Simulation summary

r2SCAN+D3(BJ) predicts that the indium gallium sulfide InGaS₂ [P-6m2] has an elastic constant C33 of 43.20 GPa, an elastic constant C44 of 9.08 GPa and a Poisson's ratio (Hill average) of 0.258.
r2SCAN predicts that defect chalcopyrite CdIn2Te4 [I-4] has an elastic constant C33 of 38.25 GPa, an elastic constant C44 of 19.96 GPa, a Poisson's ratio (Hill average) of 0.266, a longitudinal speed of sound in a polycrystal of 2.816 km/s, a transverse speed of sound in a polycrystal of 1.589 km/s and an elastic Debye temperature of 158.9 K.
revPBE+D3(BJ) gives Cd₂HgSSe₂ [I-4m2] an elastic constant C33 of 60.52 GPa, an elastic constant C44 of 18.75 GPa, a Poisson's ratio (Hill average) of 0.394, a longitudinal speed of sound in a polycrystal of 3.359 km/s, a transverse speed of sound in a polycrystal of 1.403 km/s and an elastic Debye temperature of 156.5 K.
Measurements on AlN (P63mc) find a C33 of 390 GPa and a C44 of 120 GPa (wurtzite, 300 K). PBEsol predicts that wurtzite aluminium nitride has an elastic constant C33 of 355.5 GPa and an elastic constant C44 of 111.7 GPa.
PBEsol predicts that MgCdHgSe3 [P3m1] has an elastic constant C33 of 76.26 GPa, an elastic constant C44 of 12.74 GPa, a Poisson's ratio (Hill average) of 0.366, a longitudinal speed of sound in a polycrystal of 3.494 km/s, a transverse speed of sound in a polycrystal of 1.606 km/s and an elastic Debye temperature of 177.8 K.
GFN1-xTB (tight binding) predicts that LiCdC12 [P6/mmm] has an elastic constant C33 of 31.77 GPa and an elastic constant C44 of 1.95 GPa.
LDA predicts that wurtzite boron monophosphide has an elastic constant C33 of 481.8 GPa and an elastic constant C44 of 137.9 GPa.
In the lab, WC (P-6m2) shows a C33 of 972 GPa (single crystal, ultrasonic pulse-echo), a C44 of 328 GPa (single crystal), a Poisson's ratio of 0.22 (298 K), a longitudinal speed of sound of 6.89 km/s (ultrasonic), a transverse speed of sound of 4.4 km/s (ceramic, 98.5% dense, sound velocity measurement) and a Debye temperature of 493 K (hexagonal, calorimetric, computed per mole of metal atoms only, low-temperature specific heat). r2SCAN gives hexagonal tungsten monocarbide [P-6m2] an elastic constant C33 of 993.3 GPa, an elastic constant C44 of 315.8 GPa, a Poisson's ratio (Hill average) of 0.205, a longitudinal speed of sound in a polycrystal of 7.156 km/s, a transverse speed of sound in a polycrystal of 4.361 km/s and an elastic Debye temperature of 656.6 K.